Task: estimate the HSE06@PBE result for the (11-20) face of Zn2SrN2 (P-3m1) (7.1 Å thin film).
Answer: calculated band-gap energy 1.40 eV
When bulk Zn2SrN2 (P-3m1) is measured, the band gap is 1.6 eV (powder).

Task: estimate the PET-OMAD-S (machine-learned potential) result for the neutral Si vacancy (V_Si) (site 3 of 3) in TaSi3C4 (Cm) (vs. pure elements, 24 atoms/cell) (remark: doubtful: a label or description may not fit the structure that was computed).
Answer: E_f 1.39 eV

Task: estimate the PBE result for ZrCS (C2/m).
Answer: cell length a 8.039 Å, cell parameter along the b axis 3.595 Å, length of lattice vector c 6.762 Å, crystallographic density Dx 4.907 g cm⁻³, mean nearest-neighbour distance 1.918 Å and conventional-cell β 110.4 °

Q: What does PBE give for neutral interstitial As (As_i) in Ga2NAs (P3m1) (vs. pure elements, 32 atoms/cell)?
A: The E_f is 2.80 eV.